Calculated properties

FeLaSb₂ (P4/nmm, no. 129) | DFT-r2SCAN (remark: not the ground state; doubtful; without LO-TO splitting) | maximum zone-center phonon frequency (no LO-TO splitting) 250 1/cm
GaInAg₂SeTe₃ (P1, no. 1), at 2 GPa | DFT-HSE06 (remark: without LO-TO splitting) | maximum zone-center phonon frequency (no LO-TO splitting) 235 1/cm
orthorhombic tridymite (SiO2) (C2221), at 3 GPa | DFT-PBEsol (remark: without LO-TO splitting) | maximum zone-center phonon frequency (no LO-TO splitting) 1246 1/cm [expt.: SiO2 (rutile (stishovite), P42/mnm) at ambient pressure: highest zone-centre phonon = 967 cm⁻¹ (Raman scattering)]
MoHfGe (Pnma, no. 62), +1.5% uniaxial strain along [010], other dimensions held | DFT-r2SCAN (remark: without LO-TO splitting) | maximum zone-center phonon frequency (no LO-TO splitting) 302 1/cm